rock-salt CTa (#225), (110) in-plane biaxial strain of -0.8%
functional: PET-OMat-S (machine-learned potential)
volume: 11.1 Å^3/atom
measured: unstrained CTa (Fm-3m): volume 11.04 Å³/atom (diffraction)

delta-H2Y
functional: r2SCAN+SOC
volume: 11.7 Å^3/atom
measured: volume 12.02 Å³/atom (diffraction)